Computed values

Compound & Space group & Case & Method & Volume [Å³/atom] & measured \\
\hline
RbAgPtF$_6$ & P312 & - & PET-MAD-S 1.6+D3(BJ) (machine-learned potential) & 19.1 & - \\
MgCdZnS3 & Cm & - & MS0 & 22.5 & - \\
NbPt$_3$ & Pm$\bar{3}$m & +1% biaxial strain in the (001) plane & r2SCAN & 15.8 & unstrained NbPt3 (P21/m): volume = 15.35 Å³/atom (diffraction) \\
Mg$_3$AgZn$_2$ & P4/mmm & - & r2SCAN & 17.6 & - \\
V$_3$Se & Pm$\bar{3}$n & - & PBEsol & 12.7 & - \\
NaLiCdSnTe$_4$ & I$\bar{4}$ & - & PBEsol & 34.8 & - \\
AgHg2InTeSe3 & Cm & - & r2SCAN & 30.2 & - \\
C2F6S & P21/m & at 1 GPa & r2SCAN+rVV10 & 12.2 & - \\
TaNb$_3$AsBi$_3$ & Pmm2 & - & HSE06 & 21.2 & - \\
LiCu$_3$SSe & P3m1 & - & r2SCAN+SOC & 20.5 & - \\
GaTaO$_4$ & C2/m & - & SevenNet-l3i5+D3(BJ) (machine-learned potential) & 12.7 & - \\
GaAl2P3 & Pmn21 & - & r2SCAN & 20.5 & - \\
Ti$_2$RhPtGa$_2$ & P$\bar{6}$m2 & - & PBEsol & 14.6 & - \\
Al2NP & R3m & -3.6% biaxial strain in the (0001) plane & rev-vdW-DF2 & 14.4 & - \\
PdPt3Zn4 & P4/mmm & - & r2SCAN & 14.1 & - \\
MgZrIrMn & F$\bar{4}$3m & - & HSE06 & 17.1 & - \\